Computed values

We ran PBE on AgAsF$_{4}$ [Cmmm, #65] and found that its hole eff. mass (directional harmonic avg.) is 0.872 m₀.
We ran PBEsol on an isolated sheet of ordered In$_{0.5}$Ga$_{0.5}$Te (remark: without LO-TO splitting) and found that its highest phonon wavenumber at q = 0 (without LO–TO splitting) is 250 1/cm.
We ran PBEsol on tetragonal potassium niobate (-2.25% uniaxial strain along [110], other dimensions held) and found that its E$_{strain}$ is 6.760 meV atom⁻¹ and its applied uniaxial stress (σ > 0 for tension) is -7.689 GPa.
Measurements on BaSe (Fm-3m) find a volume of 35.94 Å³/atom (diffraction). When rocksalt barium selenide is calculated with r2SCAN, the mean atomic volume is 36.7 Å3/atom.
We ran PBE on Ca3Fe6NiB2 [R-3m] and found that its mean atomic volume is 14.1 Å3/atom.
We ran MACE-MPA-0 (machine-learned potential) on ZrTi$_{3}$Si$_{3}$Ge [Pm, #6] (+2.4% biaxial strain in the (001) plane) and found that its mean atomic volume is 16.2 Å3/atom.
When NiFe [R-3m] (+1.6% biaxial strain in the (0001) plane) is calculated with EAM (force field), the E$_{strain}$ is 5.946 meV atom⁻¹ and the mean biaxial stress (tension positive) is 5.201 GPa.
When Si3CGe2 [Imm2] (+4.5% biaxial strain in the (001) plane) is calculated with GFN1-xTB (tight binding), the density of electronic states g(E) within roughly 0.2 eV on either side of the Fermi level is 0.031 states/eV per atom, the E$_{strain}$ is 32.26 meV atom⁻¹ and the mean biaxial stress (tension positive) is 6.024 GPa.
When Sc$_{2}$AlP$_{3}$ [P$\bar{6}$m2, #187] is calculated with MACE-MPA-0 (machine-learned potential), the mean atomic volume is 18.2 Å3/atom.
We ran r2SCAN on Li$_{5}$PO [F$\bar{4}$3m, #216] and found that its conduction-band effective mass is 0.23 m₀.
When cubic dititanium carbide (+1.6% biaxial strain in the (110) plane) is calculated with PET-MAD-S 1.6 (machine-learned potential), the E$_{strain}$ is 6.381 meV atom⁻¹ and the mean biaxial stress (tension positive) is 4.693 GPa.
When Cd3HgTe4 [P3m1] is calculated with Stillinger-Weber (force field), the mean atomic volume is 33.9 Å3/atom.
We ran r2SCAN on PtNiFe$_{2}$B$_{4}$ [Pm, No. 6] (remark: doubtful) and found that its mean atomic volume is 8.8 Å3/atom.
When Ni$_{2}$Cu$_{3}$ [R$\bar{3}$m, #166] (+1% uniaxial strain along [0001]) is calculated with PBEsol, the calculated band gap E$_{g}$ is 0.00 eV.
When Ti$_{2}$Fe$_{4}$SnC [P4/mmm, #123] is calculated with PET-OMat-S (machine-learned potential), the lowest zone-centre optic mode frequency (negative when imaginary) is -268.6 1/cm.
We ran PET-OMat-S (machine-learned potential) on SnSi$_{11}$ [C222, #21] (at 6 GPa) and found that its mean atomic volume is 15.6 Å3/atom.
When Sn2GeSi5 [Cm] (+1% uniaxial strain along [100]) is calculated with PBEsol, the maximum distance from Si to its first-shell neighbors is 2.574 Å and the average lateral strain is -0.267 %.
When In2GaAlP4 [R3m] (at 3 GPa) is calculated with r2SCANh, the calculated lowest direct band-gap energy E$_{dir}$ is 1.914 eV.
We ran B3LYP on InAlN$_{2}$O$_{8}$ [C2, #5] and found that its calculated lowest direct band-gap energy E$_{dir}$ is 5.489 eV.
We ran PET-OMAD-S (machine-learned potential) on hexagonal close-packed aluminum (+3% shear strain between [1-100] and [11-20]) and found that its lowest zone-centre optic mode frequency (negative when imaginary) is 128.0 1/cm.
When In$_{2}$AlP$_{2}$As [P3m1, #156] is calculated with r2SCAN, the ΔH$_{f}$ is -0.46 eV per atom.
We ran PBEsol on YAl2Si2 [P-3m1] (remark: without LO-TO splitting) and found that its highest phonon wavenumber at q = 0 (without LO–TO splitting) is 381 1/cm.
Experiment gives Mg2Sn (Fm-3m) at ambient pressure a volume of 25.80 Å³/atom (diffraction). We ran r2SCAN on cubic magnesium stannide (at 2 GPa) and found that its mean atomic volume is 24.6 Å3/atom.
We ran HSE06 on In$_{3}$GaAs$_{2}$Bi$_{2}$ [P$\bar{4}$m2, #115] and found that its calculated band gap E$_{g}$ is 0.00 eV.